- Ba2BiSbO6 (R-3): DFT (r2SCAN) volume 16 Å³/atom; vs experimental value: volume 15.66 Å³/atom (diffraction)
- Ni4YLa (F-43m, cubic): r²SCAN+rVV10 volume 15 Å³/atom
- CaMgSi2O6 (P-1): DFT (r2SCAN) volume 12 Å³/atom; vs experimental value: CaMgSi2O6 (C2/c): volume 10.98 Å³/atom (diffraction)
- GaZr2GeN (P3m1, trigonal): DFT (r2SCAN) volume 16 Å³/atom
- Th3Ca2 (P-3m1, trigonal): r²SCAN+rVV10 volume 35 Å³/atom
- Zn3HgS4 (I-42m, tetragonal): r²SCAN+rVV10 volume 21 Å³/atom
- Tl2SiF6 (Fm-3m, cubic): DFT (r2SCAN) volume 17 Å³/atom
- SnLi2S3 (C2/m, monoclinic): r²SCAN+rVV10 volume 18 Å³/atom; vs experimental value: SnLi2S3 (C2/c): volume 18.06 Å³/atom (296 K, diffraction)
- PbNi2Tb6 (Immm, orthorhombic): DFT (r2SCAN) volume 26 Å³/atom
- tetragonal PtS: DFT (r2SCAN) volume 19 Å³/atom; vs experimental value: volume 18.36 Å³/atom (diffraction)
- Hg3O2Cl2 (P2_1/c, monoclinic): DFT (r2SCAN) volume 20 Å³/atom; vs experimental value: volume 19.60 Å³/atom (diffraction)
- Al2CO (Pmc21): HSE06+D3 volume 11 Å³/atom
- Zr6CCl12 (R-3, rhombohedral): r²SCAN+rVV10 volume 23 Å³/atom
- TaPbF9 (C2/c, monoclinic): optB86b-vdW volume 15 Å³/atom
- RhThSi3 (I4mm, tetragonal): DFT (r2SCAN) volume 18 Å³/atom
- CeTaC2 (Pnma): DFT (PBEsol) volume 14 Å³/atom
- AgCaAs (P4/nmm, tetragonal): DFT (r2SCAN) volume 22 Å³/atom; vs experimental value: AgCaAs (P-62m): volume 21.32 Å³/atom (diffraction)
- tetra-auricupride (AuCu): DFT (r2SCAN) volume 15 Å³/atom; vs experimental value: volume 14.39 Å³/atom (diffraction)
- Ni2Er2I (R-3m, rhombohedral): DFT (r2SCAN) volume 23 Å³/atom
- PbPtK2 (P6_3/mmc, hexagonal): r²SCAN+rVV10 volume 29 Å³/atom
- TbNiHg (Cmcm): DFT (PBEsol) volume 20 Å³/atom
- PbPd2Y2Dy3 (I4cm, tetragonal): DFT (r2SCAN) volume 26 Å³/atom
- K2NiF4-type ZnRb2F4: r²SCANh volume 17 Å³/atom
- Li2BeSiTe4 (I-4): DFT (r2SCAN) volume 28 Å³/atom